According to PET-MAD-S 1.6 (machine-learned potential), Cs2K2HfS4 (C222) has an atomic volume of 44.5 Å^3/atom.

According to HSE06, Y3Cd4Al2 (C2/m) has an atomic volume of 23.5 Å^3/atom.

At the PET-OMat-S (machine-learned potential) level, Sc2Hf2CoIrCu2 (P-4m2) shows an atomic volume of 16.7 Å^3/atom.

According to MS2, Li2SiWO6 (R3) has an atomic volume of 9.8 Å^3/atom.

At the rev-vdW-DF2 level, CsAu (Pm-3m) (at 4 GPa) shows an atomic volume of 32.9 Å^3/atom. Measurements on CsAu (Pm-3m) at ambient pressure find a volume of 38.71 Å³/atom (diffraction).

At the WC level, CaMg5Se6 (C2/m) shows an atomic volume of 21.5 Å^3/atom.

According to r2SCAN, MgIrRuFeC (Pmmm) (remark: not the ground state) has an atomic volume of 12.8 Å^3/atom.

At the r2SCAN level, RbCN5O2 (Cc) shows an atomic volume of 15.0 Å^3/atom. Experiment gives it a volume of 14.79 Å³/atom (100 K, diffraction).

According to r2SCAN+D3(BJ), C5N4 (R3c) (+1% biaxial strain in the (11-20) plane) has an atomic volume of 14.1 Å^3/atom.

At the rev-vdW-DF2 level, Ge2SiC (R-3m) shows an atomic volume of 18.2 Å^3/atom.

At the MEAM (force field) level, Co9Cu5 (Amm2) (+3.6% biaxial strain in the (001) plane) shows an atomic volume of 11.9 Å^3/atom.

According to HSE06, chalcopyrite AgInS2 (I-42d) (+2.25% biaxial strain in the (001) plane) has an atomic volume of 25.1 Å^3/atom. Experiment gives unstrained AgInS2 (I-42d) a volume of 24.16 Å³/atom (diffraction).

According to PET-OMAD-S (machine-learned potential), Co3Si (P63/mmc) (+1% uniaxial strain along [0001]) has an atomic volume of 10.1 Å^3/atom.

At the PET-OMat-S (machine-learned potential) level, Pb6CdTe7 (I4/mmm) shows an atomic volume of 34.6 Å^3/atom.

At the HSE06+D3 level, Hf2SnSSe5 (P3m1) shows an atomic volume of 25.5 Å^3/atom.

According to SevenNet-0 (machine-learned potential), MgAl2N (P63/mmc) (remark: doubtful: it relaxed to a cell whose proportions differ from the given one's by over 8%) has an atomic volume of 14.6 Å^3/atom.

At the EAM (force field) level, CoPt3Al12 (P4/mmm) (-0.75% biaxial strain in the (001) plane) shows an atomic volume of 15.2 Å^3/atom.

According to r2SCAN+D3(BJ)-ATM+SOC, PdAg4Zn4 (I4/mmm) has an atomic volume of 15.3 Å^3/atom.

According to rSCAN, Ti2TaAl (P4/mmm) has an atomic volume of 16.9 Å^3/atom.

According to PET-OMat-S (machine-learned potential), Ru2B3 (P63/mmc) has an atomic volume of 9.5 Å^3/atom. Experiment gives it a volume of 9.36 Å³/atom (diffraction).

At the r2SCAN-L level, CdMg2S2Se (R3m) shows an atomic volume of 24.5 Å^3/atom.

According to r2SCAN+rVV10, C22H12S4 (P-1) (remark: doubtful: the cell isn't fully relaxed) has an atomic volume of 10.7 Å^3/atom. Measurements on it find a volume of 10.92 Å³/atom (93 K, diffraction).

According to PET-OMAD-S (machine-learned potential), Ti3V2Hf3 (Immm) (at 12 GPa) has an atomic volume of 15.7 Å^3/atom.

At the PBEsol level, PbSnSeTe (P4mm) shows an atomic volume of 30.0 Å^3/atom.

According to r2SCAN, tungsten mononitride (P63mc) (+1.6% biaxial strain in the (0001) plane) has an atomic volume of 10.4 Å^3/atom. Experimentally, unstrained WN (P-6m2) has a volume of 10.23 Å³/atom (diffraction).

At the r2SCAN level, D03 Mn3Ge (remark: doubtful) shows an atomic volume of 12.9 Å^3/atom.

According to PBEsol, RuCuAl4 (C2/m) (-3% uniaxial strain along [100]) has an atomic volume of 13.7 Å^3/atom.

According to PBEsol, CoB2O4 (C2/c) (spins parallel) has an atomic volume of 7.6 Å^3/atom.

According to MACE-MPA-0 (machine-learned potential), TiNbAl6 (Cmme) (at 8 GPa) has an atomic volume of 14.8 Å^3/atom.

At the PBEsol level, TaIr8 (I4/mmm) shows an atomic volume of 14.4 Å^3/atom.

According to rev-vdW-DF2, ZrTaSnS6 (Cm) has an atomic volume of 21.8 Å^3/atom.

At the mBEEF level, Cr2FeGa (F-43m) (remark: doubtful) shows an atomic volume of 12.6 Å^3/atom.